According to PET-MAD-S 1.6 (machine-learned potential), B3V3N8 (space group P-6) (-3% uniaxial strain along [1-100]) has an energy relative to the unstrained structure of 6.399 meV per atom and a σ (uniaxial, tension positive) of -6.899 GPa.
According to PW91, CoSbS (space group P213) has a harmonic mean of the directional hole effective masses of 0.560 m₀.
According to rVV10, Cl₂Mn (space group P-3m1) (in the TiCl₂ lattice) has an avg. NN distance rNN of 2.485 Å and a ⟨d⟩ from the Mn site to its 6 NNs of 2.485 Å.
At the vdW-DF2 level, wurtzite GaN ((0001)-plane biaxial strain: -1.5%) (remark: without LO-TO splitting) shows a maximum zone-center phonon frequency (no LO-TO splitting) of 625 cm⁻¹. In the lab, unstrained GaN (P63mc) shows a highest zone-centre phonon of 692 cm⁻¹ (300 K, inelastic x-ray scattering).
At the DFT (PBE) level, Rb3NiSb4 (space group Cmcm) shows a largest on-site spin moment of 0.000 μB.
According to PET-OMat-S (machine-learned potential), Co3NiSi8 (space group Pmmm) (+3% uniaxial strain along [100]) has an energy relative to the unstrained structure of 6.056 meV per atom and a σ (uniaxial, tension positive) of 5.214 GPa.
According to DFT-LDA, K2AgBr3 (space group P-3m1) has an effective mass of electrons of 0.32 m₀.
At the DFT (PBE) level, ordered Si₀.₅Sn₀.₅ (space group Cm) (uniaxially strained by -3% along [010]) shows a N(E) within ~0.2 eV of EF of 0.106 states/eV per atom.
According to DFT (PBEsol), BiClO₂Pb (space group Cmcm) ((100)-plane biaxial strain: -2%) has a unit cell dimension a of 5.669 Å, a length of lattice vector b of 12.00 Å, a lattice parameter c of 5.457 Å, a ρ of 8.653 g cm⁻³, an avg. NN distance rNN of 2.453 Å and a shortest Cl–neighbor distance in the first coordination shell of 3.188 Å. When BiClO2Pb (Cmcm) is measured, a = 5.627, b = 12.425, c = 5.575 Å (diffraction, on the paper's own axes). When unstrained BiClO2Pb (perite, Cmcm) is measured, the density is 8.16 g/cm³.
According to RPBE, ordered BaZr₀.₅Ti₀.₅O₃ (space group P4/mmm) (initial symmetry P4mm) (remark: doubtful: it includes the strain energy of another functional's geometry) has an E − E(P4/mmm) of 0.18 meV per atom.
According to PBE+D3(BJ), ordered InSe₀.₇₅S₀.₂₅ (space group P-6m2) has a formation energy per atom of -0.51 eV/atom.
At the DFT (PBEsol) level, a sheet of MoO3 shows a calculated direct gap Eg,dir of 2.543 eV.
At the HSE06@PBE level, a two-dimensional crystal of Bi₂GeTe₄ shows a calculated bandgap energy of 1.39 eV.
At the DFT-LDA level, a two-dimensional crystal of Br₂Hf shows a harmonic mean of the directional hole effective masses of 0.827 m₀.
At the PET-MAD-S 1.6 (machine-learned potential) level, ordered Cd₀.₅Hg₀.₅S₀.₅Se₀.₅ (space group R3m) ((0001)-plane biaxial strain: -3%) shows an average volume per atom of 26.6 Å³/atom.
According to r2SCAN meta-GGA, Sn4GeSiO8 (space group P3m1) has an average volume per atom of 16.2 Å³/atom.
According to r2SCAN meta-GGA, O₂Si (space group C222₁) ((100) plane strained biaxially by -4.5%, remaining dimensions unchanged) has an energy relative to the unstrained structure of 20.96 meV per atom and a ⟨σ∥⟩ (tension positive) of -4.862 GPa.
According to DFT (PBEsol), CN₃Ti₄ (space group Pm-3m) (remark: without LO-TO splitting) has a maximum zone-center phonon frequency (no LO-TO splitting) of 624 cm⁻¹.
According to DFT (PBEsol), La₂Pd₂SnZn (space group Pc) ((100)-plane biaxial strain: +2.4%) has a unit cell dimension a of 5.621 Å, a length of lattice vector b of 6.006 Å, a lattice parameter c of 8.814 Å, a ρ of 8.183 g cm⁻³, an avg. NN distance rNN of 2.728 Å and a shortest La–neighbor distance in the first coordination shell of 3.019 Å.
At the mBJ level, ordered PbHf₀.₅Ti₀.₅O₃ (space group I4/m) (remark: doubtful) shows an effective mass of electrons of 1.18 m₀.
According to SevenNet-l3i5 (machine-learned potential), CoIrRu (space group P3m1) ((0001)-plane biaxial strain: -0.75%) has an energy relative to the unstrained structure of 3.439 meV per atom and a ⟨σ∥⟩ (tension positive) of -5.670 GPa.
According to AM05, SnWO5 (space group Cc) (-3% uniaxial strain along [010], other dimensions held) (remark: doubtful) has an effective mass of electrons of 1.32 m₀.
At the GFN1-xTB (tight binding) level, Ge3Sn (space group R3m) shows an average volume per atom of 26.2 Å³/atom.
At the DFT-LDA level, ordered NbW₀.₅Mo₀.₅S₄ (space group Cm) (uniaxially strained by -1.5% along [001]) shows an energy relative to the unstrained structure of 2.485 meV per atom and a σ (uniaxial, tension positive) of -3.088 GPa.
At the DFT (PBE) level, a two-dimensional crystal of HfSe₂ shows a calculated bandgap energy of 0.64 eV.
According to DFT (PBEsol), Ti2NbN3 (space group I4/mmm) has a unit cell dimension a of 3.024 Å, a lattice parameter c of 12.78 Å, a ρ of 6.554 g cm⁻³, an avg. NN distance rNN of 2.092 Å, a shortest Nb–neighbor distance in the first coordination shell of 2.138 Å and a maximum distance from Nb to its first-shell neighbors of 2.167 Å.
According to RPBE, Ca₂LaO₆Ru (space group R-3) (remark: not the ground state) has an effective mass of electrons of 0.91 m₀.
According to DFT (PBE), tetragonal ClOY ([001]–[100] shear strain: +2.25%) has an avg. NN distance rNN of 2.517 Å, a shortest O–neighbor distance in the first coordination shell of 2.249 Å and a maximum distance from O to its first-shell neighbors of 2.252 Å.
According to DFT (PBEsol), Ir2TlSn2 (space group P-3m1) has a formation energy per atom of 0.00 eV/atom.
According to r2SCAN meta-GGA, AgCd (space group Fd-3m) has an average volume per atom of 18.9 Å³/atom. In experiments on AgCd (Pm-3m), the volume is 18.46 Å³/atom (diffraction).
At the PBE+D3(BJ) level, β-HfNBr (space group R-3m) shows a frequency of the lowest Γ-point optical mode (negative values denote imaginary frequencies) of 81.80 cm⁻¹.
According to r2SCAN meta-GGA, K2TaNbO6 (space group Amm2) has a calculated bandgap energy of 2.24 eV. In the lab, KTa0.5Nb0.5O3 (alloy) shows a band gap of 3.6 eV.